{"formula": "WTe2", "case": "sheet, two layers, turned 180°, Te over W", "xc": "PBE", "ionisation energy [eV]": 4.63}
{"formula": "NaNbO3", "sg": "Amm2", "xc": "rSCAN", "calculated electronic band gap [eV]": 2.57, "experimental value": "NaNbO3 (Pbcm): band gap 3.28 eV (approximate)"}
{"formula": "BaAl2Ga2", "sg": "I4/mmm", "case": "1 + 1 superlattice", "xc": "PBEsol", "calculated electronic band gap [eV]": 0.00}
{"formula": "Yb2RbTlS2Se2", "sg": "R3m", "case": "2 + 2 superlattice", "xc": "PBEsol", "remark": "doubtful", "formation energy from the elements [eV atom⁻¹]": -1.38}
{"formula": "ZrC", "sg": "P63/mmc", "xc": "PET-OMAD-S (machine-learned potential)", "atomic volume [Å³ per atom]": 12.7, "experimental value": "ZrC (Fm-3m): volume 12.98 Å³/atom (298 K, diffraction)"}
{"formula": "TiMo2RuC2", "sg": "Imm2", "xc": "PET-OMAD-S (machine-learned potential)", "bulk modulus B0 [GPa]": 229}
{"formula": "CuAu-I-type GaSb0.5As0.5", "case": "1 + 1 superlattice", "xc": "PBEsol", "bulk modulus B0 [GPa]": 59}
{"formula": "ordered GaP0.5Sb0.25As0.25", "sg": "Cm", "case": "1 + 1 superlattice", "xc": "GFN1-xTB (tight binding)", "bulk modulus B0 [GPa]": 62}
{"formula": "NbMoSSeTe2", "sg": "P3m1", "case": "1 + 1 superlattice", "xc": "LDA", "remark": "doubtful", "electronic DOS in a window of about ±0.4 eV centered on the Fermi energy [states/eV per atom]": 0.477}
{"formula": "NbS2", "case": "ultrathin sheet, two layers, turned 180°, S over Nb", "xc": "rev-vdW-DF2", "electronic DOS in a window of about ±0.2 eV centered on the Fermi energy [states/eV per atom]": 0.908, "bilayer binding energy [J m⁻²]": 0.380}
{"formula": "PdPtGeSi", "sg": "P21", "case": "2 + 2 superlattice", "xc": "PW91", "formation energy from the elements [eV atom⁻¹]": -0.49}
{"formula": "MoS2", "case": "ultrathin sheet, two layers, turned 180°, S over Mo", "xc": "r2SCAN+rVV10", "ionisation energy [eV]": 5.63}
{"formula": "HfZrCN", "sg": "C2/m", "case": "1 + 1 superlattice", "xc": "PBEsol", "electronic DOS in a window of about ±0.4 eV centered on the Fermi energy [states/eV per atom]": 0.246}
{"formula": "MgCdHgTe3", "sg": "Imm2", "xc": "PBEsol", "formation energy from the elements [eV atom⁻¹]": -0.44}
{"formula": "ordered AlSe0.5S0.5", "case": "ultrathin sheet, two layers, parallel, Se over a hollow", "xc": "HSEsol", "calculated electronic band gap [eV]": 2.38}
{"formula": "Li2BaSi", "sg": "Pmmn", "xc": "PBE+D3", "electronic DOS in a window of about ±0.4 eV centered on the Fermi energy [states/eV per atom]": 0.197}
{"formula": "ordered In0.5Ga0.5S", "case": "ultrathin sheet, two layers, turned 180°, S over Ga", "xc": "HSE06+D3(BJ)", "calculated electronic band gap [eV]": 2.24}
{"formula": "AgPb", "sg": "P4/nmm", "case": "2 + 2 superlattice", "xc": "PBEsol", "bulk modulus B0 [GPa]": 59}
{"formula": "HfSn3Se4S4", "sg": "R3m", "case": "1 + 1 superlattice", "xc": "r2SCAN", "formation energy from the elements [eV atom⁻¹]": -0.71}
{"formula": "InSbSe2Te", "case": "sheet, two layers, turned 180°, Te over Se", "xc": "HSE06", "remark": "doubtful", "conduction band minimum below the vacuum level [eV]": 5.75}
{"formula": "ScBN2", "sg": "P3m1", "xc": "PBEsol", "atomic volume [Å³ per atom]": 10.0}
{"formula": "GeSb2STe3", "case": "ultrathin sheet, two layers, parallel, Te over Sb", "xc": "LDA", "calculated electronic band gap [eV]": 0.00}
{"formula": "Cs2TlInCl6", "sg": "Fm-3m", "case": "1 + 1 superlattice", "xc": "HSEsol", "calculated electronic band gap [eV]": 3.34}
{"formula": "ZrNbN2", "sg": "P4/mmm", "xc": "r2SCAN", "electronic DOS in a window of about ±0.4 eV centered on the Fermi energy [states/eV per atom]": 0.438}